rVV10 gives C4H8N2O2Se (P-1) (at 4.5 GPa) a hole effective mass m_h* harmonically averaged over directions of 2.490 m_e.
r2SCAN+D3(BJ) predicts that C14H16Cl2N2O6 (P-1, No. 2) (under biaxial strain of +2.4% in the (100) plane) (remark: doubtful: the result may have an error that comes from the set-up or the analysis) has a hole effective mass m_h* harmonically averaged over directions of 3.844 m_e.
SCAN predicts that HfMo2Se8 (P-3m1, No. 164) has a hole effective mass m_h* harmonically averaged over directions of 0.547 m_e.
r2SCAN predicts that Ga2S3 (I41md) (+2% uniaxial strain along [001], other dimensions held) has a hole effective mass m_h* harmonically averaged over directions of 0.690 m_e, a strain energy of 1.457 meV atom⁻¹ and an axial stress under uniaxial loading (tensile positive) of 1.129 GPa.
r2SCAN predicts that Rb3KCu2As2 (Pm) (remark: doubtful) has a hole effective mass m_h* harmonically averaged over directions of 2.148 m_e.
HSE06 predicts that RbN3 (R-3m, No. 166) (remark: doubtful) has a hole effective mass m_h* harmonically averaged over directions of 2.179 m_e.
WC predicts that NaLiTlPO4 (I-4, No. 82) (remark: doubtful) has a hole effective mass m_h* harmonically averaged over directions of 1.104 m_e.
PBEsol gives K2FeO2F4 (C2/m, No. 12) (remark: doubtful: two programs disagree under PBEsol) a hole effective mass m_h* harmonically averaged over directions of 6.280 m_e.
r2SCAN gives BaSrGe2Se4 (P2/m, No. 10) (same cell size and shape as BaSrSn2Se4) (remark: doubtful) a hole effective mass m_h* harmonically averaged over directions of 0.704 m_e.
GLLB-SC gives SnZnSeTe (P6_3mc, No. 186) a hole effective mass m_h* harmonically averaged over directions of 0.249 m_e.
PBEsol gives Ag2CdSiSTe3 (P1) (P1 order with 50% unlike pairs) (remark: doubtful: the gap is so narrow that the bands may be inverted) a hole effective mass m_h* harmonically averaged over directions of 0.322 m_e.
PBEsol gives PbZn5Se6 (P3m1, No. 156) (same cell size and shape as PbZn5S6) (remark: doubtful: the gap is so narrow that the bands may be inverted) a hole effective mass m_h* harmonically averaged over directions of 0.456 m_e.
LDA+U predicts that LiLa2FeO6 (R-3, No. 148) (uniaxial strain ε = +1.5% along [0001]) (remark: not the ground state; doubtful) has a hole effective mass m_h* harmonically averaged over directions of 1.278 m_e.
PBEsol predicts that Mg2CdZnS4 (Cm, No. 8) has a hole effective mass m_h* harmonically averaged over directions of 0.477 m_e.
Measurements on unstrained CsPbBr3 (Pnma) find a hole mass of 0.26 m_e (angle-resolved photoelectron spectroscopy). PBEsol predicts that tetragonal CsPbBr3 (-3% [001] uniaxial strain, lateral dimensions fixed) has a hole effective mass m_h* harmonically averaged over directions of 0.166 m_e, a strain energy of 6.679 meV atom⁻¹ and an axial stress under uniaxial loading (tensile positive) of -1.876 GPa.
PBEsol+U+SOC predicts that C4H12CuN2O4 (P2_1/c, No. 14) (at 0.5 GPa) (remark: doubtful) has a hole effective mass m_h* harmonically averaged over directions of 4.451 m_e.
PBEsol predicts that CuNbO3 (C2/m) (+1.5% uniaxial strain along [001], other dimensions held) (remark: doubtful) has a hole effective mass m_h* harmonically averaged over directions of 4.394 m_e.
r2SCAN predicts that SiO2 (P6_322, No. 182) (-2.4% [11-20] uniaxial strain, lateral dimensions fixed) (remark: doubtful: the cells may differ in a second way, such as a distortion that only some of them made, so their differences needn't come from the stated change) has a hole effective mass m_h* harmonically averaged over directions of 1.992 m_e, a strain energy of 1.031 meV atom⁻¹ and an axial stress under uniaxial loading (tensile positive) of -0.852 GPa.
LDA gives C2H6Mg (P2_1/c, No. 14) (same cell size and shape as C2H6Zn) (remark: doubtful) a hole effective mass m_h* harmonically averaged over directions of 1.773 m_e.
LDA gives CH6BF4N3 (R3m, No. 160) (at 6 GPa) a hole effective mass m_h* harmonically averaged over directions of 2.569 m_e.
LDA predicts that CO2 (P4_2/mnm, No. 136) (at 4 GPa) (remark: doubtful) has a hole effective mass m_h* harmonically averaged over directions of 1.732 m_e.
rMS-RPBEl predicts that C4H6O2 (P2_1/c, No. 14) (at 1.5 GPa) has a hole effective mass m_h* harmonically averaged over directions of 4.310 m_e.
TASK predicts that Cs2N3I (P4/mbm, No. 127) (same cell size and shape as Cs2N3Br) (remark: doubtful) has a hole effective mass m_h* harmonically averaged over directions of 1.992 m_e.
PBEsol+D3 gives Au2ClF3 (P-1, No. 2) a hole effective mass m_h* harmonically averaged over directions of 1.542 m_e.
r2SCAN gives ZrSi4C5 (R3m, No. 160) a hole effective mass m_h* harmonically averaged over directions of 0.372 m_e.
optB86b-vdW predicts that tetragonal CHN (at 1 GPa) (remark: doubtful) has a hole effective mass m_h* harmonically averaged over directions of 2.389 m_e.
r2SCAN gives BaAgAlF6 (P312, No. 149) (at 6 GPa) (remark: doubtful) a hole effective mass m_h* harmonically averaged over directions of 7.050 m_e.
r2SCAN+D3(BJ) predicts that Sc2STe2 (Cm, No. 8) (remark: doubtful: the gap is so narrow that the bands may be inverted) has a hole effective mass m_h* harmonically averaged over directions of 0.410 m_e.
PBEsol+U gives CuBi3O6 (P2/m) (remark: doubtful) a hole effective mass m_h* harmonically averaged over directions of 2.094 m_e.
HSE06+D3 gives C18H12N4 (P-1, No. 2) (under biaxial strain of -1.5% in the (001) plane) (remark: doubtful) a hole effective mass m_h* harmonically averaged over directions of 0.849 m_e.
MS-B86bl predicts that cubic KCdF3 (Pm-3m, No. 221) (same cell size and shape as RbCdF3) (remark: doubtful) has a hole effective mass m_h* harmonically averaged over directions of 1.108 m_e.
OFR2 predicts that CaInAlSe4 (I-4, No. 82) (under biaxial strain of +2% in the (100) plane) has a hole effective mass m_h* harmonically averaged over directions of 1.137 m_e, a strain energy of 2.556 meV atom⁻¹ and a ⟨σ_∥⟩ (tension positive) of 0.803 GPa.